{"compound": "α-Sr2VO4", "space_group": "I4/mmm", "system": "-1.5% biaxial strain in the (001) plane", "method": "GGA-PBEsol", "volume [Å³/atom]": 12.6, "experiment": "unstrained Sr2VO4 (I4/mmm): volume 13.22 Å³/atom (diffraction)"}
{"compound": "In₃BSb₄", "space_group": "P4/mmm", "method": "HSE", "calculated band gap [eV]": 0.00}